Simulation summary

formula & symmetry & case & measured & method & remark & result \\
\hline
Sc2InGaN4 & Pmmm & neutral Li interstitial, 32-atom cell & - & r²SCAN & - & theoretical widest band gap in the vicinity of the Fermi level 0.808 eV; theoretical occupied-unoccupied gap 0.000 eV \\
NaZnP & P6$_{3}$/mmc, no. 194 & - & - & HSE & - & theoretical widest band gap in the vicinity of the Fermi level 1.951 eV; theoretical occupied-unoccupied gap 1.951 eV \\
monoclinic gallium sesquisulfide & - & tellurium substitutional on sulfur (site 2 of 3), 1/18 substitution & undoped Ga2S3 (Cc): band gap 3.2 eV & TM & - & theoretical widest band gap in the vicinity of the Fermi level 1.405 eV; theoretical occupied-unoccupied gap 1.405 eV \\
In8PAs6Sb & Pmm2 & neutral In vacancy (next to 2 As, 1 P and 1 Sb), 32-atom cell & - & HSE & - & theoretical widest band gap in the vicinity of the Fermi level 0.300 eV; theoretical occupied-unoccupied gap 0.000 eV \\
NiB2O4 & C2/c & - & - & B3PW91 & not the ground state & theoretical widest band gap in the vicinity of the Fermi level 4.799 eV; theoretical occupied-unoccupied gap 4.799 eV; maximum local spin moment 1.718 μB \\
MgZn7O8 & C2/m & Cd substituting for Zn (site 1 of 4), 1 in 21 & - & HSE12s & - & theoretical widest band gap in the vicinity of the Fermi level 3.281 eV; theoretical occupied-unoccupied gap 3.281 eV \\
sinoite (disilicon dinitride oxide) & - & gold substitutional on silicon, 1/16 substitution & - & HSE & - & theoretical widest band gap in the vicinity of the Fermi level 3.627 eV; theoretical occupied-unoccupied gap 1.683 eV; total magnetic moment per cell 1 μB; maximum local spin moment 0.296 μB \\
Sr$_{2}$Mn$_{2}$OSe$_{2}$F$_{2}$ & I4/mmm, no. 139 & - & - & r²SCAN & - & theoretical widest band gap in the vicinity of the Fermi level 1.409 eV; theoretical occupied-unoccupied gap 1.409 eV \\
KLa$_{2}$TaO$_{6}$ & R3, no. 146 & strontium substitutional on potassium, 1/4 substitution & - & DD-r2SCANH & - & theoretical widest band gap in the vicinity of the Fermi level 3.974 eV; theoretical occupied-unoccupied gap 1.993 eV; total magnetic moment per cell 1 μB; maximum local spin moment 0.483 μB \\
barium magnesium tetrafluoride & Cmcm, no. 63 & gold substitutional on magnesium, 1/4 substitution & undoped BaMgF4 (Cmc21): optical gap 9.5 eV (absorption onset from transmission and excitation spectra) & HSE & - & theoretical widest band gap in the vicinity of the Fermi level 3.135 eV; theoretical occupied-unoccupied gap 3.135 eV; total magnetic moment per cell 1 μB; maximum local spin moment 0.655 μB \\
ordered Cd$_{0.8}$Hg$_{0.2}$S$_{0.2}$Se$_{0.8}$ & Imm2, no. 44 & - & - & HISS & - & theoretical widest band gap in the vicinity of the Fermi level 1.561 eV; theoretical occupied-unoccupied gap 1.561 eV \\
ordered In$_{0.25}$Al$_{0.75}$As & Pmm2, no. 25 & - & - & r2SCAN+rVV10 & - & theoretical widest band gap in the vicinity of the Fermi level 1.653 eV; theoretical occupied-unoccupied gap 1.653 eV \\
anatase TiO2 & I41/amd & Ru substituting for Ti, 1 in 10 & undoped TiO2 (anatase, I41/amd): band gap 3.18 eV & HSE & doubtful & theoretical widest band gap in the vicinity of the Fermi level 2.139 eV \\
nickel(II) orthosilicate & Fd$\bar{3}$m, no. 227 & carbon substitutional on silicon, 1/4 substitution & - & GGA-PBEsol & - & theoretical widest band gap in the vicinity of the Fermi level 0.598 eV; theoretical occupied-unoccupied gap 0.598 eV \\
Ga$_{4}$Al$_{3}$P$_{4}$As$_{3}$ & Cm, no. 8 & mercury substitutional on aluminum (site 3 of 3), 1/9 substitution & - & r2SCAN+D3(BJ) & - & theoretical widest band gap in the vicinity of the Fermi level 1.516 eV; theoretical occupied-unoccupied gap 0.000 eV \\
ordered W$_{0.25}$Mo$_{0.75}$Se$_{0.75}$Te$_{1.25}$ & P1, no. 1 & neutral vacant selenium site (site 3 of 3), 24-atom host supercell & - & r2SCAN+rVV10 & - & theoretical widest band gap in the vicinity of the Fermi level 0.427 eV; theoretical occupied-unoccupied gap 0.427 eV \\
Cu2HgSiS4 & Pmn21 & Sn substituting for Hg, 1 in 4 & - & B3PW91 & - & theoretical widest band gap in the vicinity of the Fermi level 2.054 eV; theoretical occupied-unoccupied gap 2.054 eV \\
ordered Hg$_{0.8}$Zn$_{0.2}$Se$_{0.2}$Te$_{0.8}$ & I$\bar{4}$, no. 82 & - & - & HSE & - & theoretical widest band gap in the vicinity of the Fermi level 0.282 eV; theoretical occupied-unoccupied gap 0.282 eV \\
ordered Mg$_{0.5}$Cd$_{0.5}$Se$_{0.75}$Te$_{0.25}$ & R3m, no. 160 & neutral vacant cadmium site (next to 4 Se), 32-atom host supercell & - & HISS & doubtful: the moment doesn't fit the electron count, so bands are partly filled on this k-mesh & theoretical widest band gap in the vicinity of the Fermi level 2.026 eV; theoretical occupied-unoccupied gap 0.000 eV; total magnetic moment per cell 1.487 μB; maximum local spin moment 0.310 μB \\
zinc(II) oxide & P3m1, no. 156 & - & ZnO (P63mc): band gap 3.3 eV (298 K) & CAM-B3LYP & - & theoretical widest band gap in the vicinity of the Fermi level 5.590 eV; theoretical occupied-unoccupied gap 5.590 eV \\
orthorhombic GeS & Pnma & - & band gap 1.6 eV & HSE & - & theoretical widest band gap in the vicinity of the Fermi level 1.702 eV; theoretical occupied-unoccupied gap 1.702 eV \\
2H-barium nickel trioxide & P6$_{3}$/mmc, no. 194 & gold substitutional on nickel, 1/6 substitution & - & SCAN & - & theoretical widest band gap in the vicinity of the Fermi level 1.268 eV; theoretical occupied-unoccupied gap 0.000 eV \\
K$_{3}$NO$_{3}$ & I4cm, no. 108 & - & - & MS-B86bl & - & theoretical widest band gap in the vicinity of the Fermi level 2.254 eV; theoretical occupied-unoccupied gap 0.298 eV \\
KTeOF$_{3}$ & P2$_{1}$, no. 4 & - & - & HSE & - & theoretical widest band gap in the vicinity of the Fermi level 5.982 eV; theoretical occupied-unoccupied gap 5.982 eV \\
Ga$_{6}$Te$_{3}$SeS$_{2}$ & Cm, no. 8 & tin substitutional on gallium (site 4 of 6), 1/18 substitution & - & DFT-LDA & - & theoretical widest band gap in the vicinity of the Fermi level 0.863 eV; theoretical occupied-unoccupied gap 0.000 eV \\
2H beta-CuCNS & - & germanium substitutional on nitrogen, 1/8 substitution & undoped CuCNS (P63mc): band gap 3.6 eV & HSE & - & theoretical widest band gap in the vicinity of the Fermi level 2.208 eV; theoretical occupied-unoccupied gap 0.000 eV \\
monoclinic arsenic(III) selenide & P2$_{1}$/c, no. 14 & mercury substitutional on arsenic (site 1 of 2), 1/16 substitution & undoped As2Se3 (monoclinic, P21/c): optical gap 2.0 eV (single crystal, 10 K, direct-transition fit to absorption edge) & r2SCAN+rVV10 & - & theoretical widest band gap in the vicinity of the Fermi level 1.194 eV; theoretical occupied-unoccupied gap 0.000 eV \\
Al$_{4}$CN$_{2}$O & I$\bar{4}$2m, no. 121 & neutral vacant oxygen site, 40-atom host supercell & - & DFT-LDA & - & theoretical widest band gap in the vicinity of the Fermi level 1.834 eV; theoretical occupied-unoccupied gap 1.834 eV \\
chalcopyrite ZnSiAs2 & I-42d & Cu substituting for Si, 1 in 10 & undoped ZnSiAs2 (chalcopyrite, I-42d): band gap 1.7 eV (300 K, direct) & r²SCAN & - & theoretical widest band gap in the vicinity of the Fermi level 1.236 eV; theoretical occupied-unoccupied gap 0.000 eV \\
ordered Sn$_{0.75}$Ge$_{0.25}$S$_{0.75}$Se$_{1.25}$ & Pm, no. 6 & tellurium substitutional on selenium (site 1 of 5), 1/10 substitution & - & r2SCAN+rVV10 & - & theoretical widest band gap in the vicinity of the Fermi level 0.218 eV; theoretical occupied-unoccupied gap 0.218 eV \\
Hf$_{2}$TiGeO$_{8}$ & Cmmm, no. 65 & silicon substitutional on germanium, 1/4 substitution & - & HSE & - & theoretical widest band gap in the vicinity of the Fermi level 3.422 eV; theoretical occupied-unoccupied gap 3.422 eV \\
Rb$_{2}$PdCl$_{4}$F$_{2}$ & C2/m, no. 12 & copper substitutional on palladium, 1/4 substitution & - & RS-DDH & doubtful & theoretical widest band gap in the vicinity of the Fermi level 1.818 eV \\